Simulation summary

DFT (PBEsol) gives tetragonal rutile vanadium dioxide a volume of 9.6 Å³/atom. When it is measured, the volume is 9.77 Å³/atom (diffraction).
DFT (PBEsol) gives lithium iron(III) oxide (LiFeO2) (I4_1/amd) a density of states within about 0.4 eV of the Fermi level of 0.645 states/eV per atom, a spin polarisation near the Fermi level of -47.59 % and a largest spin moment on one atom of 2.688 μB. In the lab, it shows an ordered moment of 4.5 μB (tetragonal, for Fe, 77 K).
HSE06 hybrid DFT gives the (0001) facet of β-germanium nitride (4.7 Å thick layer) a calculated smallest direct gap of 1.314 eV.
DFT (PBEsol) predicts that ordered NiSi0.25Ge0.75 (Pm) has a lattice constant a of 5.283 Å, a lattice constant b of 3.394 Å and a lattice constant c of 5.705 Å.
MACE-MPA-0 (machine-learned potential) predicts that silicon at the nitrogen position (next to 3 In and 3 Sc) in Sc2InN3 (P-3m1) (sublattice concentration 1/12) has a substitution energy of 4.51 eV.
DFT (PBE) predicts that the (0001) facet of ilmenite-type magnesium metastannate (R-3) (4.8 Å thick layer) has a surface energy of 0.81 J/m2.
DFT (PBE) predicts that iron at the aluminum position in Ta3AlC2 MAX phase (25% Fe doping) has a density of states within about 0.4 eV of the Fermi level of 0.315 states/eV per atom, a spin polarisation near the Fermi level of 1.13 %, a net spin moment of the cell of 1.662 μB and a largest spin moment on one atom of 1.688 μB.
r2SCAN meta-GGA predicts that a (100) film of Mn2AlSb (thickness t ≈ 10 Å (ordered-cell indices), Bi substitution at the outermost Sb sites) has a net magnetic moment of 1.61 μB/atom.
DFT (PBEsol) predicts that the neutral barium vacancy in barium disulfide (BaS2) (C2/c) (24-atom supercell, Ba-rich conditions) (remark: doubtful: it includes the strain energy of another functional's geometry) has a formation energy of 7.10 eV.
DFT (PBE) predicts that the (010) facet of IrPtSi2 (P2_1/m) (3.5 Å thick layer) (remark: doubtful: it includes the strain energy of another functional's geometry) has a surface energy of 1.39 J/m2.
DFT-LDA predicts that the (010) facet of SnGeSb2Te5 (Cm) (9.3 Å thick layer) (remark: doubtful: it includes the strain energy of another functional's geometry) has a surface energy of 0.36 J/m2.
PET-OMat-S (machine-learned potential) gives the (101) facet of C16 Al2Cu (9.5 Å thick layer) a surface energy of 1.06 J/m2.
SevenNet-l3i5 (machine-learned potential) predicts that a neutral Ge vacancy (site 2 of 3) in Si4CGe3 (R3m) (32-atom cell, from the pure elements) has a formation energy of 1.63 eV.
DFT (PBE) gives the neutral ruthenium vacancy in rutile ruthenium dioxide (24-atom supercell, O-rich conditions) (remark: doubtful: it includes the strain energy of another functional's geometry) a formation energy of -0.32 eV.
r2SCAN meta-GGA gives the (001) facet of 3C-silver (10.3 Å thick layer) a surface energy of 0.99 J/m2. In experiments on Ag (Fm-3m), the mean surface energy is 1.14 J/m² (crystal-vapor).
r2SCAN meta-GGA gives the (001) facet of CsGaS2-mC16 (C2/c) (16.6 Å thick layer) an ionization energy of 5.48 eV.
DFT (PBE) gives a neutral Sn vacancy in a sheet of ZrSnSe4 (36-atom cell) an ionization energy of 5.98 eV.
r2SCAN meta-GGA gives ordered Mg0.5Zn0.5Ge2O5 (Amm2) a volume of 10.6 Å³/atom.
DFT (PBE) predicts that LuTiN2 (P4/mmm) has a volume of 11.5 Å³/atom.
DFT (PBEsol) predicts that the (010) facet of lead chromate (PbCrO4) (Cmmm) (13.4 Å thick layer) has a calculated band gap of 0.00 eV. As measured, bulk PbCrO4 (P21/c) has a band gap of 2.3 eV.
r2SCAN meta-GGA predicts that the (110) surface of NbW4 (I4/mmm) (6.7 Å film) has a mean distance to the nearest neighbour of 2.690 Å, a distance between the film's outermost nuclei of 4.644 Å and a shortest distance between two atoms of 2.660 Å.
vdW-DF-cx predicts that a (110) film of YNbPd (≈9-Å-thick layer) has a calculated band gap of 0.00 eV.
DFT-LDA gives Ni2Cl3Br (C2/m) (remark: doubtful: the gap is so narrow that the bands may be inverted) a hole mass (harmonic mean over directions) of 1.010 m_e.
PET-OMat-S (machine-learned potential) gives the neutral titanium vacancy in cubic strontium titanate (Pm-3m) (relative to the pure elements, supercell of 40 atoms) a formation energy of 14.36 eV.